- SiO2 [I41/amd], keeping the GeO2 lattice: HSE06 calculated electronic band gap 5.64 eV [measured: unstrained SiO2 (phase not stated): band gap = 9.0 eV (indirect)]
- V6GeSn5 [P3m1]: PBEsol (remark: doubtful) calculated electronic band gap 0.00 eV
- CsSrF3 [R3c], keeping the CsBaF3 lattice: evGW0@PBEsol calculated electronic band gap 9.64 eV
- BeO [P42/mnm], +4.5% uniaxial strain along [100], other dimensions held: HSE06 calculated electronic band gap 8.75 eV [measured: unstrained BeO (P63mc): band gap = 10.6 eV]
- CdSn3TeSSe2 [Amm2]: PBEsol calculated electronic band gap 0.00 eV
- KNa2POS3 [Cm]: revM06 calculated electronic band gap 5.60 eV
- In7Sn3 [C2/m]: vdW-DF-cx calculated electronic band gap 0.00 eV
- AlP [P42/mnm], ε_[001] = -3%, uniaxial: HSEsol calculated electronic band gap 2.38 eV [measured: unstrained AlP (F-43m): band gap = 2.45 eV (300 K, indirect absorption edge)]
- In2CuAu [Amm2]: HISS (remark: doubtful: it relaxed to a cell whose proportions differ from the given one's by over 8%) calculated electronic band gap 0.00 eV
- KLiHgSe2 [I-4m2]: GW (G₀W₀@r2SCAN) calculated electronic band gap 1.65 eV
- AlAu [P-6m2], (1,1) superlattice: PBEsol calculated electronic band gap 0.00 eV [measured: AlAu (phase not stated): band gap = 0 eV (metallic, no gap)]
- Bi4SeTe5 [R-3m], +1.6% uniaxial strain along [1-100], other dimensions held: HSE06 calculated electronic band gap 0.67 eV
- ordered ZnTe0.5Se0.5 [Cm], (001) biaxial strain, ε = +0.8%: DD-RSH-CAM+SOC calculated electronic band gap 2.33 eV [measured: unstrained ZnTe0.5Se0.5 (alloy, F-43m): band gap = 2.3 eV]
- TiSe [P-6m2], keeping the TiS lattice: HSE06 calculated electronic band gap 0.00 eV
- Ba2MnZn2As2O2 [I4/mmm], (001) plane strained biaxially by +1%, remaining dimensions unchanged: HSE06 calculated electronic band gap 0.00 eV
- B11 TiCu, (100) biaxial strain, ε = +1.2%: GAM calculated electronic band gap 0.00 eV
- CdGa2S4 [I-4], on the lattice of ZnGa2S4: B1WC calculated electronic band gap 3.35 eV [measured: unstrained CdGa2S4 (I-4): band gap = 3.44 eV (298 K, direct; nature of gap disputed, absorption)]
- Ag2SnSeSTe [Cc]: GW (G₀W₀@r2SCAN) calculated electronic band gap 0.72 eV
- Ba3Sr3P3ICl2 [Cm], (001) biaxial strain, ε = -1.2%: PBEsol calculated electronic band gap 1.19 eV
- MgCd2S2Te [P3m1], at 3 GPa: AM05 calculated electronic band gap 0.26 eV
- Ca3Pb6BiSb2 [C2/m], keeping the Ca3In6BiSb2 lattice: HSE06 calculated electronic band gap 0.00 eV
- InPS [P21/m]: HISS calculated electronic band gap 0.00 eV
- ScGaN2 [Cm], -1% uniaxial strain along [010]: HSE06 calculated electronic band gap 3.09 eV
- ordered BiTeSe0.5S0.5 [P-1], keeping the Sb2Te2SeS lattice: PBEsol calculated electronic band gap 0.00 eV